Calculated properties

formula	space group	system	functional	remark	result	expt.
Zn4S3O	Cm	-	DFT (PBEsol)	-	electron effective mass 0.16 m_0	-
As₂S₃	#12	-	r2SCAN+D3(BJ)	-	average S-site bond length (first coordination sphere) 2.615 Å	-
HfZrMo₂C₄	#12	(001) biaxial strain, ε = -0.8%	MACE-MPA-0 (machine-learned potential)	-	strain energy per atom 2.847 meV/atom; mean biaxial stress (tension positive) -5.059 GPa	-
LaCeBr6	P-6	+1% uniaxial strain along [11-20]	DFT (PBE)	-	largest atomic spin magnetic moment 0.957 Bohr magnetons; strain energy per atom 0.138 meV/atom; applied uniaxial stress (σ > 0 for tension) 0.186 GPa	-
Pt2SiGe	Pmc21	-	SevenNet-0 (machine-learned potential)	-	average volume per atom 16.4 Å³/atom	-
L10 MnGa	P4/mmm	-	optB88-vdW	-	N(E) within ~0.2 eV of EF 0.484 states/eV per atom; average Fermi velocity 5.064 10⁵ m/s; DOS spin polarization near EF -27.35 %; largest atomic spin magnetic moment 2.505 Bohr magnetons	-
TiTaGe₄	#22	-	DFT (PBE)	-	ΔHf -0.31 eV per atom	-
SbNbH₈	#65	-	optB88-vdW	-	ΔHf 0.40 eV per atom	-
Ag₄In₇Sn	#215	-	MACE-MPA-0 (machine-learned potential)	without LO-TO splitting	ω_max(Γ) 129 1/cm	-
MnCoB₈	#10	-	PW91	doubtful: it includes the strain energy of another functional's geometry	ΔHf -0.16 eV per atom	-
Mo₃ReS₈	#44	(010) biaxial strain, ε = +0.5%	PBE+D3(BJ)	-	lattice constant a 3.149 Å; unit-cell parameter b 24.04 Å; lattice constant c 5.481 Å; ρ 5.846 g/cm^3; mean NN distance 2.394 Å; shortest Mo–neighbor distance in the first coordination shell 2.399 Å	-
GaAlS₃	#12	-	DFT (PBE)	doubtful	reciprocal of the direction-averaged inverse hole effective mass 0.464 m_0	-
FeAlO₃	#155	-	DFT (PBE)	not the ground state	N(E) within ~0.2 eV of EF 0.566 states/eV per atom; DOS spin polarization near EF -5.08 %; largest atomic spin magnetic moment 3.871 Bohr magnetons	-
ordered Ga₀.₅Al₀.₅N	#160	(11-20) biaxial strain, ε = +3%	DFT (PBEsol)	-	lattice constant a 3.199 Å; lattice constant c 15.83 Å; ρ 4.529 g/cm^3; mean NN distance 1.932 Å; shortest N–neighbor distance in the first coordination shell 1.922 Å; longest N bond length in the first coordination shell 2.003 Å	-
TiWAl₄	#38	-	DFT (LDA)	-	N(E) within ~0.2 eV of EF 0.460 states/eV per atom	-
Ba3Cd2As4	C2/m	-	PET-OMat-S (machine-learned potential)	-	average volume per atom 30.7 Å³/atom	volume = 29.56 Å³/atom (296 K, diffraction)
CdZnO2	P3m1	-	hybrid DFT (HSE06)	-	calculated electronic band gap 1.49 eV	-
AlTaO₄	#65	-	DFT (PBEsol)	-	calculated lowest direct band-gap energy E_dir 1.823 eV	-
ordered Ge₀.₅Sn₀.₅O	#99	-	PBE0@PBE	-	calculated lowest direct band-gap energy E_dir 3.269 eV	-
Nb2SeS	P-6m2	-	DFT (PBEsol)	without LO-TO splitting	ω_max(Γ) 347 1/cm	-
NaCrVO₄	#62	-	DFT (r2SCAN)	-	net magnetization 0.57 μB/atom	-
Co₂GeS₂Se	#4	-	DFT (PBEsol)	-	shortest Se–neighbor distance in the first coordination shell 2.319 Å; longest Se bond length in the first coordination shell 2.387 Å	-
Bi₂CuO₄	#139	-	WC	doubtful	N(E) within ~0.2 eV of EF 0.197 states/eV per atom	-
Ge₃Ta₅C₅Sn₃	#156	-	DFT (LDA)	doubtful: it includes the strain energy of another functional's geometry	ΔHf 0.51 eV per atom	-
m-Li₂ZrO₃	-	-	DFT (PBE)	-	lattice constant a 5.454 Å; unit-cell parameter b 9.076 Å; lattice constant c 5.454 Å; ρ 4.084 g/cm^3; mean NN distance 2.082 Å; conventional unit cell angle β 112.7 °	a = 5.422, b = 9.022, c = 5.419 Å (neutron powder diffraction, on the paper's own axes), density = 4.15 g/cm³
WSSe	-	isolated sheet	HSE06@PBE	-	calculated electronic band gap 2.37 eV	-
Ca₃AsSb	#221	under uniaxial strain of -1.2% in the [110] direction	DFT (PBEsol)	-	lowest Γ-point phonon frequency excluding acoustic modes (imaginary reported as negative) -62.83 1/cm	-
Sr₂MnFeO₆	#225	-	DFT (PBE)	-	largest atomic spin magnetic moment 3.054 Bohr magnetons	-
NaCaCo2F7	Imma	-	PBE+U	-	net magnetization 0.00 μB/atom	-
SrBaHf₂O₆	#225	-	SevenNet-l3i5 (machine-learned potential)	-	lowest Γ-point phonon frequency excluding acoustic modes (imaginary reported as negative) -107.8 1/cm	-
CoNi₃	#166	(0001) biaxial strain, ε = -1.5%	DFT (LDA)	-	net magnetization 0.82 μB/atom	unstrained CoNi3 (alloy, Fm-3m): saturation moment per atom = 0.9625 μB (magnetic induction)
PtPd2Ni3Si3	Pm	-	optB88-vdW	-	ΔHf -0.49 eV per atom	-